First-principles data

(100) Al<sub>3</sub>P<sub>2</sub>As surface (I-4m2), 3.9 Å thin film; r2SCAN+D3(BJ); VBM depth below vacuum: 6.05 eV
(100) tetragonal rutile SnO<sub>2</sub> surface, 12.1 Å thin film; PBEsol; VBM depth below vacuum: 7.99 eV; vs observed: SnO2 (P42/mnm): ionisation energy = 8.6 eV
MgGeN2 (P3m1), (11-20) surface, 9.6 Å film; PBEsol; VBM depth below vacuum: 4.84 eV
O<sub>3</sub>I (P-1), two-dimensional structure, 2 monolayers; PBE+D3(BJ); VBM depth below vacuum: 7.99 eV
sodium indium telluride (NaInTe<sub>2</sub>) (I4/mcm), (101) face, 8.1 Å thin film; PBEsol; VBM depth below vacuum: 4.96 eV
(11-20) wurtzite CdS surface, 8.4 Å thin film; PBE; VBM depth below vacuum: 6.12 eV; vs observed: CdS (P63mc): ionisation energy = 7.21 eV
ScAlN2 (P4/mmm), (110) surface, 8.7 Å film; r²SCAN; VBM depth below vacuum: 3.80 eV
In3GaP4 (R3m), (11-20) surface, 10.2 Å film; PBEsol; VBM depth below vacuum: 5.22 eV
lanthanum copper indium oxide (LaCu<sub>2</sub>InO<sub>4</sub>) (C2/m), (010) face, 5.5 Å thin film; LDA; VBM depth below vacuum: 4.34 eV
beryllium bismuth iodide (Be<sub>2</sub>BiI) (P3m1), (11-20) face, 6.2 Å thin film; r²SCAN (remark: doubtful: the cells may differ in a second way, such as a distortion that only some of them made, so their differences needn't come from the stated change); VBM depth below vacuum: 4.25 eV
(001) bronze-phase TiO<sub>2</sub> surface, 12.7 Å thin film; PBE; VBM depth below vacuum: 6.91 eV; vs observed: TiO2 (P42/mnm): ionisation energy = 7.57 eV (single crystal, (001) face, UPS work function plus XPS valence-band edge)
stishovite (SiO2) (P42/mnm), (100) surface, 6.4 Å film; PBE0@PBE; VBM depth below vacuum: 10.49 eV; vs observed: SiO2 (amorphous): ionisation energy = 9.4 eV
(11-20) MnZnOTe surface (P3m1), 3.9 Å thin film; LDA+U; VBM depth below vacuum: 5.18 eV
barium zinc fluoride (BaZnF<sub>4</sub>) (Cmc2<sub>1</sub>), (110) face, 12.1 Å thin film; RPBE; VBM depth below vacuum: 5.92 eV
(001) scheelite-type NaO<sub>4</sub>I surface, 8.5 Å thin film; HSEsol; VBM depth below vacuum: 9.60 eV
calcium cadmium phosphide (CaCd<sub>2</sub>P<sub>2</sub>) (P-3m1), (11-20) face, 8.5 Å thin film; LAK; VBM depth below vacuum: 4.62 eV